DFT results

With rSCAN, we obtain for RuMo in R-3m, No. 166 a volume of 15 Å³/atom.

Calculations on SrAgTeF in P4/nmm, No. 129 with DFT-LDA yield an E_form of -2.0 eV/atom.

Calculations on wurtzite germanium carbide in P6_3mc, No. 186 (at 4.5 GPa) with TPSS yield a directional harmonic mean hole mass ⟨1/mh*⟩⁻¹ of 0.466 m0.

Calculations on CaPd2P2 in I4/mmm with DFT (PBE) yield a volume of 17 Å³/atom.

Calculations on MoGeSi in Fdd2, No. 43 with PET-OMat-S (machine-learned potential) yield a bulk modulus B of 170 GPa.

Calculations on hexagonal dilithium peroxide ((11-20) plane strained biaxially by +3%, remaining dimensions unchanged) with GW (G₀W₀@PBE) yield a calculated electronic band gap of 5.1 eV. In the lab, unstrained LiO (P63/mmc) shows an optical gap of 3.0 eV (powder, 295 K, UV/Vis diffuse reflectance).

Calculations on HfTi2C3 in P-3m1, No. 164 with DFT (PBEsol) yield an E_form of -0.9 eV/atom.

With r2SCAN meta-GGA, we obtain for GaCu2 in I4/mmm, No. 139 an E_form of -0.1 eV/atom.

With PBE+D3(BJ), we obtain for B2NP in Amm2 (-1.5% uniaxial strain along [100]) a VRH shear modulus G of 79.93 GPa, a VRH Young's modulus of 207.2 GPa, an E_strained − E_unstrained of 3.450 meV per atom, a uniaxial stress (+ tensile, − compressive) of -7.054 GPa and a Voigt-Reuss-Hill Poisson ratio ν_VRH of 0.296.

Calculations on Li3Au in Fm-3m, No. 225 (-1.5% uniaxial strain parallel to [001]) with SCAN yield a volume of 15 Å³/atom. When unstrained Li3Au (Fm-3m) is measured, the volume is 15.64 Å³/atom (diffraction).

Calculations on Al3AsSb2 in P3m1, No. 156 (+1.5% uniaxial strain parallel to [0001]) with DFT (PBEsol) (remark: without LO-TO splitting) yield an ω_max(Γ) of 348 cm-1.

With DFT (PBEsol), we obtain for V in Im-3m a D(E) averaged from about 0.2 eV below to about 0.2 eV above EF of 1.707 states/eV per atom and a Fermi velocity averaged over the Fermi surface of 4.105 10⁵ m/s.

With PET-OMAD-S (machine-learned potential), we obtain for ScAlN2 in P3m1, No. 156 an orientation-averaged phonon thermal conductivity at 300 K of 72.73 W/m-K, a lattice thermal conductivity perpendicular to the c axis at 300 K of 76.98 W/m-K, a lattice thermal conductivity parallel to c (300 K) of 64.23 W/m-K and an isotropic average of the lattice thermal conductivity tensor at 300 K in the absence of isotopic disorder of 72.77 W/m-K.

Calculations on HfNbSi in P3m1, No. 156 with DFT-LDA yield a volume of 18 Å³/atom.

With PBE+rVV10L+U, we obtain for MgGeN2 (magnesium germanium nitride) in R-3m, No. 166 an electron band mass of 0.40 m0.

Calculations on antiperovskite Ti3InC in Pm-3m, No. 221 (in the unit cell of Ti3AlC) with DFT (PBEsol) (remark: without LO-TO splitting) yield an ω_max(Γ) of 706 cm-1.

Calculations on B1 strontium monosulfide (at 4 GPa) with DFT (PBEsol) yield a Voigt-Reuss-Hill Poisson ratio ν_VRH of 0.265, a vL (polycrystal) of 5.532 km/s, a S-wave velocity of the polycrystalline material of 3.128 km/s and a Debye temperature from elastic constants of 354.7 K.

Calculations on GaAl2As3 in P3m1, No. 156 with r2SCAN meta-GGA yield a volume of 23 Å³/atom.

With PBE+D3, we obtain for AlAs (aluminium arsenide) (-0.8% uniaxial strain parallel to [001]) (remark: without LO-TO splitting) an ω_max(Γ) of 353 cm-1. Experimentally, unstrained AlAs (zinc blende, F-43m) has a highest zone-centre phonon of 363 cm⁻¹ (Raman).

Calculations on FeAs2 (iron diarsenide) in Pnnm, No. 58 with PET-OMAD-S (machine-learned potential) yield an orientation-averaged phonon thermal conductivity at 300 K of 32.83 W/m-K and an isotropic average of the lattice thermal conductivity tensor at 300 K in the absence of isotopic disorder of 32.99 W/m-K.

With DFT (PBEsol), we obtain for NaCl-type rubidium bromide a volume of 40 Å³/atom. Experiment gives it a volume of 40.65 Å³/atom (diffraction).

Calculations on A15 V3Sn with r2SCAN meta-GGA yield a lowest zone-center optical phonon frequency (negative if imaginary) of 93.85 cm-1.

With SevenNet-0 (machine-learned potential), we obtain for ScAl2N3 in I-4m2, No. 119 an elastic stiffness coefficient c44 of 89.09 GPa, a Voigt-Reuss-Hill Poisson ratio ν_VRH of 0.334, a vL (polycrystal) of 9.199 km/s, a S-wave velocity of the polycrystalline material of 4.590 km/s and a Debye temperature from elastic constants of 672.0 K.

With PBE+D3(BJ), we obtain for CuAu-ordered GaAlN2 ((001)-plane biaxial strain: +1.6%) a directional harmonic mean hole mass ⟨1/mh*⟩⁻¹ of 0.530 m0.